Formula, Space group, System, Functional, Volume [Å³/atom], experimental value
perovskite GaLuO3, Pnma, -, DFT-HSE06, 11, -
Zn3Fe13, Pm-3m, -, DFT-r2SCAN, 12, -
SrO3, Aea2, -, DFT-r2SCAN, 14, -
In5LiS8, F-43m, -, r²SCAN+rVV10, 22, -
Heusler SnCrRu2, -, -, DFT-r2SCAN, 15, -
Ni8MnMg3, R3m, -, DFT-r2SCAN, 13, -
YNaSi4, I-4m2, -, DFT-r2SCAN, 20, -
Ba3Sb2O, Pbam, -, r²SCAN+rVV10, 33, "volume = 33.35 Å³/atom (293 K, diffraction)"
Bi3LaSe6, P21/m, -, r²SCAN+rVV10, 29, -
Bi2Sr, P21/m, -, r²SCAN+rVV10, 34, -
LiNbO3-type SnMgO3, -, -, DFT-HSE06, 11, -
AlV, Cmmm, -, DFT-r2SCAN, 15, -
ordered ZnSe0.75S0.25, P-43m, -, DFT-r2SCAN, 22, -
Cd3Sc, P63/mmc, -, r²SCAN+rVV10, 21, volume = 21.05 Å³/atom (diffraction)
Mn5O8, C2/m, -, DFT-HSE06, 10, volume = 10.42 Å³/atom (diffraction)
ZrMo2O8, Pmn21, -, DFT-HSE06, 18, volume = 17.87 Å³/atom (diffraction)
SmMoO4Br, C2/m, -, r²SCAN+rVV10, 18, -
InKO2, R-3m, -, DFT-r2SCAN, 14, -
chalcopyrite AlAgTe2, -, nonmagnetic calculation, r²SCAN+rVV10, 30, AlAgTe2 (I-42d): volume = 29.31 Å³/atom (diffraction)
Ni7MgS16, R-3, -, DFT-r2SCAN, 16, -
CsTlO2, R-3m, -, vdW-DF-cx, 18, -
ilmenite-type ZnSiO3, R-3, -, DFT-HSE06, 9, ZnSiO3 (C2/c): volume = 11.05 Å³/atom (diffraction)
KSnO5As, Pna21, -, DFT-HSE06, 16, -
Hf3AlN, Cmcm, -, DFT-r2SCAN, 17, -